DFT results

trigonal PtHf3S6Se2 (space group #156)
functional: r²SCAN+rVV10
E_form: -1.48 eV/atom

cubic In4Pt3Pd (space group #229), under uniaxial strain of +1.5% in the [110] direction, other dimensions fixed
functional: SCAN+rVV10
electronic DOS in a window of about ±0.2 eV centered on the Fermi energy: 0.326 states/eV per atom

cubic PbPt7 (space group #225)
functional: PBEsol
mean atomic volume: 15.9 A^3/atom

monoclinic Y6CAs2S3 (space group #12)
functional: SG4
E_form: -1.66 eV/atom

cubic TaSn2AlO6 (space group #225)
functional: PBEsol
wavenumber of the lowest-lying optical phonon at the Brillouin zone centre (negative if imaginary): -119.1 cm^-1
E_onset (α = 10 μm⁻¹): 3.003 eV
reflectivity R(λ = 589 nm): 27.21 %
index of refraction at 589 nm: 3.153
index of refraction at 193 nm: 1.497
193 nm extinction coefficient: 2.143

orthorhombic IrRu3 (space group #25)
functional: r2SCAN
electronic DOS in a window of about ±0.2 eV centered on the Fermi energy: 0.786 states/eV per atom
mean Fermi speed: 5.993 10⁵ m/s

L12 LaSn3 (space group Pm-3m)
functional: LDA
remark: doubtful
electronic DOS in a window of about ±0.2 eV centered on the Fermi energy: 0.581 states/eV per atom

Cr4AgZnTe8 (space group F-43m)
functional: HSE06
magnetization M: 0.82 μB/atom

C4H5N3O5 (space group P-1), +1.5% biaxial strain in the (001) plane
functional: HSE06+D3
mean atomic volume: 9.8 A^3/atom
experiment: unstrained C4H5N3O5 (P-1): volume 9.84 Å³/atom (170 K, diffraction)

Rh5Pd (space group P-3m1)
functional: PET-OMat-S (machine-learned potential)
E_form: 0.02 eV/atom

Al3AsS3 (space group Cm)
functional: MACE-MPA-0 (machine-learned potential)
Voigt–Reuss–Hill shear modulus: 21.76 GPa
Hill-averaged Young's modulus: 56.04 GPa
VRH Poisson's ratio: 0.288
vL (polycrystal): 5.265 km s⁻¹
transverse wave speed cT in a polycrystalline solid: 2.874 km s⁻¹
Debye temperature from elastic wave velocities: 337.1 K

tetragonal Sn4CuPt3Ba2 (space group #115), +4.5% [001] uniaxial strain
functional: r2SCAN
a-axis lattice constant: 4.678 Å
lattice parameter c: 11.16 Å
crystal density: 9.511 g/cc
average nearest-neighbor distance: 2.892 Å
minimum first-shell distance around Sn: 2.699 Å
longest Sn–X distance (X = first-shell neighbor): 2.815 Å

CoRh3Bi4P4 (space group P1)
functional: LAK
remark: doubtful: it includes the strain energy of another functional's geometry
E_form: -0.18 eV/atom

tetragonal TlPd2Pt (space group #123)
functional: MS-B86bl
computed Eg: 0.00 eV

orthorhombic BaBF5 (space group #31)
functional: HSE06+BSE
lowest direct exciton binding energy: 2.076 eV
first bright exciton energy EX: 7.886 eV
refractive index at λ = 589 nm from the Bethe–Salpeter equation: 1.514

triclinic C2H8ClNOGe (space group #2)
functional: DD-RSH-CAM
computed Eg: 7.96 eV